First-principles data

Formula & Symmetry & System & Method & Remark & Result & measured \\
\hline
W2PdPtNi2 & P4mm & - & LAK & doubtful: it includes the strain energy of another functional's geometry & formation energy from the elements 0.1 eV/atom & - \\
rhombohedral Fe$_{2}$Co$_{2}$Si & No. 166 & - & PBEsol & - & DOS within ~0.2 eV of E$_{F}$ 0.699 states/eV per atom; spin polarization near E$_{F}$ -27.22 %; highest spin magnetic moment among all atomic sites 2.278 μ_B; magnetocrystalline anisotropy per atom (positive favours an easy axis over an easy plane) 0.059 meV per atom; volumetric magnetocrystalline anisotropy K$_{mc}$ (positive for easy axis, negative for easy plane) 0.885 MJ/m³; atomic orbital magnetic moment (most magnetic element) 0.047 μ_B & - \\
tetragonal BaSrCa$_{2}$Bi$_{2}$O & No. 107 & on the lattice of BaSrCa2Sb2O & AK13 & - & conduction-band effective mass 0.28 m_0 & - \\
Sr3Fe2SnS9 & P-3m1 & - & r²SCAN & doubtful: it includes the strain energy of another functional's geometry & formation energy from the elements -0.9 eV/atom & - \\
SnZnSe2 & P3m1 & - & PBEsol0 & - & calculated E$_{g}$ 1.5 eV & - \\
tetragonal CrFe$_{2}$Ni$_{5}$ & No. 139 & - & r²SCAN & doubtful: it relaxed to a cell whose proportions differ from the given one's by over 8% & DOS within ~0.2 eV of E$_{F}$ 0.696 states/eV per atom; spin polarization near E$_{F}$ -21.88 %; highest spin magnetic moment among all atomic sites 3.158 μ_B & - \\
Pd5PbAs & P4/mmm & on the lattice of Pd5PbP & TM & - & DOS within ~0.2 eV of E$_{F}$ 0.418 states/eV per atom & - \\
Ti5NbC2As2 & Amm2 & - & PBEsol & - & DOS within ~0.2 eV of E$_{F}$ 0.417 states/eV per atom & - \\
monoclinic PdPt$_{4}$ & No. 12 & at 12 GPa & OFR2 & - & volume 14 Å^3/atom & - \\
CdGa4As4Se & R3m & +2% uniaxial strain along [11-20] & r²SCAN & - & volume 24 Å^3/atom & - \\
trigonal La$_{6}$ZrNbBi$_{10}$ & No. 162 & - & PET-OMAD-S (machine-learned potential) & - & bulk modulus K 54 GPa & - \\
rhombohedral Mg$_{3}$WO$_{6}$ & No. 146 & - & optB88-vdW & - & formation energy from the elements -2.9 eV/atom & - \\
CdI2-type vanadium ditelluride & - & - & LDA & - & DOS within ~0.2 eV of E$_{F}$ 0.843 states/eV per atom; mean Fermi speed 3.049 10⁵ m/s; highest spin magnetic moment among all atomic sites 0.000 μ_B; spin polarization near E$_{F}$ -0.66 % & - \\
triclinic C$_{3}$H$_{3}$N$_{7}$O$_{3}$ & No. 2 & +1.6% biaxial strain in the (100) plane, other dimensions held & CAM-B3LYP & - & calculated E$_{g}$ 7.5 eV & - \\
triclinic C$_{14}$H$_{14}$N$_{4}$O$_{6}$ & No. 2 & -1.5% uniaxial strain along [100] & PET-MAD-S 1.6+D3(BJ) (machine-learned potential) & - & volume 9 Å^3/atom & unstrained C14H14N4O6 (P-1): volume 9.12 Å³/atom (100 K, diffraction) \\
hexagonal BaMn$_{4}$O$_{7}$ & No. 176 & - & r²SCAN & not the ground state & density 4.906 g/cm³; mean nearest-neighbor separation 2.010 angstrom; a 5.094 angstrom; cell length c 14.13 angstrom; mean first-shell distance ⟨R⟩ for the Mn site 1.946 angstrom & - \\
rhombohedral In$_{6}$GaSb$_{7}$ & No. 146 & - & MACE-MPA-0 (machine-learned potential) & - & second-order elastic constant C$_{44}$ 16.12 GPa; ν$_{H}$ 0.307; empirical-model Hv 2.814 GPa; polycrystalline longitudinal elastic wave velocity v$_{l}$ 3.506 km/s; polycrystalline shear wave velocity 1.851 km/s; Debye temperature from elastic constants 188.1 K & - \\
tetragonal HfNb$_{5}$AlN$_{7}$ & No. 107 & - & MACE-MPA-0 (machine-learned potential) & - & formation energy from the elements -1.1 eV/atom & - \\
cubic LaMn$_{2}$ & No. 227 & - & LDA & not the ground state & calculated E$_{g}$ 0.0 eV & - \\
In4AsSb3 & Amm2 & - & r²SCAN & - & volume 34 Å^3/atom & - \\
Fe5Ni6Ge & C2/m & - & HSE06 & - & calculated E$_{g}$ 0.0 eV & - \\
TiCo4Ge3 & I4/mmm & +2.4% biaxial strain in the (001) plane, other dimensions held & PET-OMat-S (machine-learned potential) & - & strain-induced change in total energy 13.97 meV per atom; average in-plane stress (tensile positive) 7.203 GPa & - \\
triclinic C$_{18}$H$_{14}$O$_{2}$S$_{2}$ & No. 2 & - & r2SCAN+rVV10 & - & volume 10 Å^3/atom & volume 10.94 Å³/atom (293 K, diffraction) \\
orthorhombic Fe$_{5}$Ni$_{4}$Si$_{3}$ & No. 44 & Imm2 order with 67% unlike pairs & HSE06 & doubtful: it includes the strain energy of another functional's geometry & formation energy from the elements -0.3 eV/atom & - \\
BeCd2Te3 & Cmc21 & - & HSE06 & - & calculated E$_{g}$ 2.3 eV & - \\
monoclinic Fe$_{9}$Ge & No. 12 & +2.4% uniaxial strain along [001], other dimensions held & PBEsol & - & spin polarization near E$_{F}$ -7.53 %; highest spin magnetic moment among all atomic sites 2.439 μ_B; strain-induced change in total energy 6.936 meV per atom; uniaxial stress σ (positive in tension) 7.778 GPa & - \\
Ta8CP3 & P422 & - & SevenNet-l3i5 (machine-learned potential) & - & volume 15 Å^3/atom & - \\
Rb2SnBrI3 & I4mm & - & PBEsol & - & conduction-band effective mass 0.14 m_0 & - \\
Co2Cu3 & R-3m & - & HSE12s & - & DOS within ~0.2 eV of E$_{F}$ 0.369 states/eV per atom; spin polarization near E$_{F}$ -40.88 %; highest spin magnetic moment among all atomic sites 2.016 μ_B & - \\
orthorhombic Ga$_{2}$AlAs$_{3}$ & No. 36 & - & HSE06 & - & calculated direct gap E$_{g}$,dir 1.744 eV & - \\
Ca4HgPb2 & R-3m & - & LDA & - & volume 29 Å^3/atom & - \\
orthorhombic MgCd$_{5}$Se$_{6}$ & No. 21 & - & PBEsol & - & volume 28 Å^3/atom & - \\